Computed values

Measurements on unstrained PbTe (Fm-3m) find a highest zone-centre phonon of 31.7 cm⁻¹ (a transverse optical mode, at 300 K).
Q: What does GGA-PBE give for PbTe in P63/mmc (-1.5% biaxial strain parallel to (0001)) (remark: without LO-TO splitting)?
A: The highest optical phonon frequency at Γ is 105 cm-1.

Task: estimate the PBE+D3(BJ) result for hexagonal BaI2 (remark: without LO-TO splitting).
Answer: highest optical phonon frequency at Γ 110 cm-1

Task: estimate the GGA-PBEsol result for Cu2CdTiS4 in I-42m (remark: without LO-TO splitting).
Answer: highest optical phonon frequency at Γ 413 cm-1

Task: estimate the PET-MAD-S 1.6 (machine-learned potential) result for Sn4S5Se2Te in Cm (remark: without LO-TO splitting).
Answer: highest optical phonon frequency at Γ 308 cm-1

Q: What does GGA-PBEsol give for ScAl2GaO6 in R3 (remark: without LO-TO splitting)?
A: The highest optical phonon frequency at Γ is 692 cm-1.

Q: What does MEAM (force field) give for L10 NiFe (remark: without LO-TO splitting)?
A: The highest optical phonon frequency at Γ is 263 cm-1.

Task: estimate the SevenNet-l3i5 (machine-learned potential) result for L12 Pt3Zn in Pm-3m (remark: without LO-TO splitting).
Answer: highest optical phonon frequency at Γ 167 cm-1

Q: What does SevenNet-l3i5 (machine-learned potential) give for TaMnFe4 in P-6m2 (remark: without LO-TO splitting)?
A: The highest optical phonon frequency at Γ is 386 cm-1.

Experiment gives unstrained Mg (hcp, P63/mmc) a highest zone-centre phonon of 7.23 THz (290 K, Γ3+ mode, from force-constant fit to measured phonon data).
Q: What does PET-OMAD-S (machine-learned potential) give for hcp Mg in P63/mmc (+2% biaxial strain in the (0001) plane, other dimensions held) (remark: without LO-TO splitting)?
A: The highest optical phonon frequency at Γ is 241 cm-1.

Task: estimate the PET-OMat-S (machine-learned potential) result for ScMg2Se3F in P-6m2 (remark: without LO-TO splitting).
Answer: highest optical phonon frequency at Γ 337 cm-1

Q: What does GGA-PBE give for Si5C3 in P-43m (+3% biaxial strain parallel to (001)) (remark: without LO-TO splitting)?
A: The highest optical phonon frequency at Γ is 641 cm-1.

Task: estimate the PET-MAD-S 1.6 (machine-learned potential) result for ZrBeSi in P63/mmc (-2% biaxial strain in the (11-20) plane) (remark: without LO-TO splitting).
Answer: highest optical phonon frequency at Γ 724 cm-1

Q: What does r²SCAN give for Sn3Si2GeO12 in P2 (P = 2.5 GPa) (remark: without LO-TO splitting)?
A: The highest optical phonon frequency at Γ is 1041 cm-1.

Measurements on SrTiO3 (Pm-3m) find a highest zone-centre phonon of 546 cm⁻¹ (cubic perovskite, earlier experimental reports).
Task: estimate the LDA result for cubic perovskite SrTiO3 (remark: without LO-TO splitting).
Answer: highest optical phonon frequency at Γ 560 cm-1

Q: What does GGA-PBEsol give for Au3La in P4/mmm (remark: without LO-TO splitting)?
A: The highest optical phonon frequency at Γ is 138 cm-1.

Q: What does optB88-vdW give for YSc2InN4 in I4/mmm (+2.25% uniaxial strain along [100]) (remark: without LO-TO splitting)?
A: The highest optical phonon frequency at Γ is 547 cm-1.

Experimentally, AgCl (Fm-3m) has a highest zone-centre phonon of 119 cm⁻¹ (25 K, far-infrared reflection).
Q: What does GGA-PBE give for AgCl in F-43m (remark: without LO-TO splitting)?
A: The highest optical phonon frequency at Γ is 121 cm-1.

Task: estimate the LDA result for AgAu2 in Immm (-4.5% biaxial strain parallel to (001)) (remark: without LO-TO splitting).
Answer: highest optical phonon frequency at Γ 176 cm-1

Task: estimate the vdW-DF-cx result for fluorite-type PtGa2 (remark: without LO-TO splitting).
Answer: highest optical phonon frequency at Γ 171 cm-1

Task: estimate the PET-OMat-S (machine-learned potential) result for Fe3Ni5Pt8 in Amm2 (remark: without LO-TO splitting).
Answer: highest optical phonon frequency at Γ 274 cm-1

Q: What does GGA-PBEsol give for InAlO3 in R-3c (remark: without LO-TO splitting)?
A: The highest optical phonon frequency at Γ is 703 cm-1.

Q: What does GGA-PBEsol give for fluorite-type CoSi2 (+2% biaxial strain parallel to (001)) (remark: without LO-TO splitting)?
A: The highest optical phonon frequency at Γ is 363 cm-1.

As measured, Sb2SeTe2 (R-3m) has a highest zone-centre phonon of 168 cm⁻¹ (rhombohedral tetradymite-type, 300 K, polarised micro-Raman).
Q: What does PBE+D3(BJ) give for tetradymite-type Sb2SeTe2 (remark: without LO-TO splitting)?
A: The highest optical phonon frequency at Γ is 179 cm-1.

Q: What does r²SCAN give for rocksalt HfN in Fm-3m (remark: without LO-TO splitting)?
A: The highest optical phonon frequency at Γ is 500 cm-1.